DFT results

C4H4N6S2 [C2/c, monoclinic] | rVV10 | cell volume per atom: 11.5 Å^3/atom; vs measured: volume = 11.82 Å³/atom (293 K, diffraction)
Pb2V3TiGe2 [P3m1, trigonal] | LDA | net magnetization: 0.00 μB/atom
MoP2 [Cmc21], +1.5% uniaxial strain along [100] | vdW-DF-cx | electronic DOS in a window of about ±0.2 eV centered on the Fermi energy: 0.181 states/eV per atom
MgHf5 [P-62m] | SCAN | electronic DOS in a window of about ±0.2 eV centered on the Fermi energy: 0.834 states/eV per atom
AsO2 [C2/c] | HSE06 | calculated direct gap Eg,dir: 3.511 eV
Cu3CdTi8 [C2/m, monoclinic], +1.2% strain applied along the [001] axis | PBEsol | cell volume per atom: 15.6 Å^3/atom
SrCu2SiTe4 [I222] | r2SCAN+D4 | E_f: -0.49 eV/atom
HfTa2Si2 [P4/mbm] | PBEsol | E_f: -0.71 eV/atom
SrSiCl6 [Fm-3m, cubic] | HSEsol+SOC | calculated direct gap Eg,dir: 3.973 eV
Al5AgCo [R3m, rhombohedral] | r2SCAN (remark: doubtful: two programs disagree under PBEsol) | electronic DOS in a window of about ±0.2 eV centered on the Fermi energy: 0.378 states/eV per atom | largest local magnetic moment (spin contribution): 1.060 Bohr magnetons
Mo2MnMgO8 [P2, monoclinic] | HSE06 | a-axis length: 4.750 angstrom | b: 5.739 angstrom | c: 4.912 angstrom | mass per unit volume: 4.950 g/cm3 | mean nearest-neighbour (NN) spacing: 1.852 angstrom | conventional-cell β: 90.38 degrees
AuCuSc4Hf2 [Pmmm, orthorhombic] | BEEF-vdW | electronic DOS in a window of about ±0.2 eV centered on the Fermi energy: 1.105 states/eV per atom
FeTe3 [P21/m, monoclinic] | WC | electronic DOS in a window of about ±0.2 eV centered on the Fermi energy: 0.730 states/eV per atom
Ni [Pm-3n] | PBEsol | net magnetization: 0.59 μB/atom; vs measured: Ni (fcc, Fm-3m): saturation moment per atom = 0.61 μB (298 K)
PbHg3Te4 [Cm] | PBEsol (remark: doubtful: a label or description may not fit the structure that was computed) | E_f: -0.09 eV/atom
Al2Sc3Y3N8 [R3m, rhombohedral], +0.75% strain applied along the [1-100] axis | PET-OMAD-S (machine-learned potential) | strain-induced change in total energy: 0.576 meV atom⁻¹ | uniaxial tensile stress (negative in compression): 2.106 GPa
SnPd5Mg [P4/mmm, tetragonal] | r2SCAN | electronic DOS in a window of about ±0.2 eV centered on the Fermi energy: 0.523 states/eV per atom | G_Hill: 38.78 GPa | VRH-averaged elastic modulus E: 106.2 GPa | C11: 165.7 GPa | C12: 103.5 GPa | C13: 130.5 GPa
GeSnC [Imma] | HSE06 (remark: doubtful: it includes the strain energy of another functional's geometry) | ΔE vs. I41md order: -197.2 meV atom⁻¹
Mg2AsN3 [Cmce, orthorhombic] | r2SCAN | CBM effective mass: 0.26 mₑ
GaAgU [P63/mmc, hexagonal] | PBEsol | C13: 64.85 GPa | C33: 181.6 GPa | C44: 66.52 GPa | largest local magnetic moment (spin contribution): 2.205 Bohr magnetons | ν_VRH: 0.271 | longitudinal sound velocity vl (polycrystalline): 3.961 km/s
CaSrPb2S4 [P2/m, monoclinic] | PET-MAD-S 1.6 (machine-learned potential) | E_f: -1.58 eV/atom
arsenopyrite-type RhSb2, +2.4% strain applied along the [100] axis | PET-MAD-S 1.6 (machine-learned potential) | cell volume per atom: 22.5 Å^3/atom; vs measured: unstrained RhSb2 (P21/c): volume = 21.58 Å³/atom (diffraction)
Sc2HfLa6 [C2/m, monoclinic] | r2SCAN-L | electronic DOS in a window of about ±0.4 eV centered on the Fermi energy: 1.461 states/eV per atom
ScYO3 [Pnma, orthorhombic], -3% strain applied along the [001] axis | PBEsol | 50th-percentile optical transition energy: 8.229 eV | strain-induced change in total energy: 7.578 meV atom⁻¹ | uniaxial tensile stress (negative in compression): -6.285 GPa
MoNi9As2 [P4/mmm] | r2SCAN | electronic DOS in a window of about ±0.4 eV centered on the Fermi energy: 0.990 states/eV per atom
Ni6Rh3V2Ta [C2/m, monoclinic], (100) plane strained biaxially by +1.5% | HSE06 | calculated electronic band gap: 0.00 eV
CoW2B2 [P4/mbm, tetragonal] | PBEsol | electronic DOS in a window of about ±0.2 eV centered on the Fermi energy: 0.651 states/eV per atom
Co5Ti3 [Cmmm, orthorhombic] | LDA | net magnetization: 0.00 μB/atom
As7PS12 [Pm, monoclinic] | rev-vdW-DF2 | CBM effective mass: 0.35 mₑ
Ga3N2P [R3, rhombohedral] | PBEsol | cell volume per atom: 14.0 Å^3/atom
NbKS3 [Amm2, orthorhombic] | PBEsol | cell volume per atom: 23.0 Å^3/atom
BiAsS3 [R3m, rhombohedral] | MGGAC (remark: doubtful) | hole conductivity effective mass (directional harmonic mean): 0.707 mₑ